RbAu$_4$In$_6$ in P$\bar{6}$m2, no. 187 | GGA-PBE | E$_f$ -0.27 eV per atom
potassium calcium trichloride in Cmcm, no. 63 | r²SCAN | E$_f$ -2.57 eV per atom; vs experimental value: KCaCl3 (orthorhombic, Pnma): formation enthalpy -1244.3 kJ/mol (298 K)
Hf(AsO$_4$)Cl in P$\bar{1}$, no. 2 | r²SCAN | E$_f$ -2.26 eV per atom
vanadium trifluoride in Fd$\bar{3}$m, no. 227 | r2SCAN+U+rVV10 | E$_f$ -3.15 eV per atom; vs experimental value: VF3 (R-3c): formation enthalpy -1263 kJ/mol (quoted experimental enthalpy)
Sc$_3$V$_2$Pt$_3$ in P6$_3$/mcm, no. 193 | r²SCAN | E$_f$ -0.89 eV per atom
Bi$_4$CdSe$_7$ in P$\bar{3}$m1, no. 164 | optB86b-vdW | E$_f$ -0.41 eV per atom
Ce2ScSi2 in P4/mbm | GGA-PBE | E$_f$ -0.65 eV per atom
Ca3Tm in P63/mmc | GGA-PBE | E$_f$ 0.14 eV per atom
RbMnO(TeO$_3$) in C2/m, no. 12 | r2SCAN+U | E$_f$ -1.71 eV per atom
brizziite (sodium metaantimonate) | HSE | E$_f$ -1.64 eV per atom
Cs$_2$MnBr$_2$Cl$_4$ in I4/mmm, no. 139 | r2SCAN+U | E$_f$ -1.57 eV per atom
AuInTe$_2$ in I$\bar{4}$2m, no. 121 | r2SCAN+rVV10 | E$_f$ -0.28 eV per atom
LiAlTe2 in I-42d | r2SCANh | E$_f$ -0.90 eV per atom
Na$_2$CaSbH in P4/mmm, no. 123 | r2SCAN+rVV10 | E$_f$ -0.71 eV per atom
EuMn$_2$As$_2$ in P$\bar{3}$m1, no. 164 | r²SCAN | E$_f$ -0.94 eV per atom
Au4TeI2 in C2/m | r2SCAN+D4 | E$_f$ -0.04 eV per atom